HCoO2 (R-3m): theory against experiment

Lattice constant c: calculated: r2SCAN 12.92 Å | measured: 13.13 Å (heterogenite); 13.18 Å (3-layer polytype, powder XRD)
Lattice constant a: calculated: r2SCAN 2.848 Å | measured: 2.855 Å (NaHF2 type, X-ray powder diffraction); 2.85 Å (trigonal)
Density: calculated: PBEsol 5.07 g/cm³; r2SCAN 5.049 g/cm³; HSE06 5.09 g/cm³; r2SCAN+U 5.03 g/cm³; r2SCAN+rVV10 5.08 g/cm³ | measured: 4.92 g/cm³ (NaHF2 type, X-ray density, X-ray powder diffraction); 4.931 g/cm³ (heterogenite, calculated from X-ray cell); 4.72 g/cm³